DFT results

tetragonal HfTiO4 [#88] by MS2 (remark: doubtful: it includes the strain energy of another functional's geometry) => enthalpy of formation -3.3 eV per atom; vs experiment: HfTiO4 (orthorhombic alpha-PbO2 type, disordered, Pbcn): formation enthalpy -2034 kJ/mol (powder, 298 K, oxide-melt solution calorimetry with tabulated oxide enthalpies)
orthorhombic Mo2CSi [#31] by LDA (remark: doubtful: it includes the strain energy of another functional's geometry) => enthalpy of formation -0.1 eV per atom
orthorhombic MnFeNi [#47] by MACE-MPA-0 (machine-learned potential) => enthalpy of formation 0.0 eV per atom
rhombohedral BiRuO3 [#161] by PBE => enthalpy of formation -0.9 eV per atom
tetragonal PdNiGe [#129] by PBEsol => enthalpy of formation -0.5 eV per atom
monoclinic Na4BaSrCd2Sb4 [#6] by PBE+D3(BJ) (remark: doubtful: it includes the strain energy of another functional's geometry) => enthalpy of formation -0.6 eV per atom
monoclinic Cs3K9Zn2Se8 [#8] by PBEsol (remark: doubtful: it includes the strain energy of another functional's geometry) => enthalpy of formation -1.2 eV per atom
Pt2Mo-type VNi2 by PET-OMat-S (machine-learned potential) => enthalpy of formation -0.2 eV per atom
PdSn4 [Ccce] by PBE => enthalpy of formation -0.2 eV per atom; vs experiment: formation enthalpy -135 kJ/mol, or -0.2798 eV/atom
monoclinic W4SeTe7 [#8] by rVV10 => enthalpy of formation 0.0 eV per atom
orthorhombic TaNb2C3 [#71] by PBEsol => enthalpy of formation -0.7 eV per atom
triclinic Ga4Te5S [#1] by PBE => enthalpy of formation -0.4 eV per atom